Crystal & Symmetry & System & Functional & Remark & Result & lab value \\
\hline
KRu4O8 & I4/m & +0.5% uniaxial strain along [001] & DFT (PBE) & - & volume 12.0 Å³ per atom & unstrained KRu4O8 (I4/m): volume 11.75 Å³/atom (diffraction) \\
tetragonal rutile SnO2 & - & (110) biaxial strain, ε = +1.5% & GLLB-SC & - & mean electron effective mass 0.24 electron masses & unstrained SnO2 (P42/mnm): electron mass 0.3 m_e (density-of-states) \\
tetragonal MnFe2Ni intermetallic & P4/mmm & -2% [001] uniaxial strain & DFT-LDA & doubtful & lattice constant a 2.424 Å; lattice constant c 6.757 Å; density 9.427 g/cm³; mean distance to the nearest neighbour 2.390 Å; shortest distance from Mn to its first shell of neighbours 2.379 Å; longest distance from Mn to its first shell of neighbours 2.424 Å & - \\
tetragonal lead zirconium titanium oxide Pb2ZrTiO6 & P4mm & - & DFT (PBEsol) & - & computed band gap 2.34 eV & - \\
trigonal In4Se3S & P3m1 & - & DFT-LDA & doubtful: the gap is so narrow that the bands may be inverted & mean electron effective mass 0.06 electron masses & - \\
Zr2CS MAX phase & - & (11-20) biaxial strain, ε = +1.2% & DFT-LDA & - & density of states within about 0.2 eV of the Fermi level 0.203 states/eV per atom & - \\
rhombohedral NaAsNF & R3m & - & DFT-LDA & - & computed band gap 1.50 eV & - \\
antifluorite Na2S & Fm-3m & +1% biaxial strain in the (001) plane, other dimensions held & DFT (PBE) & - & static dielectric constant 7.2 & unstrained Na2S (Fm-3m): static permittivity 5 \\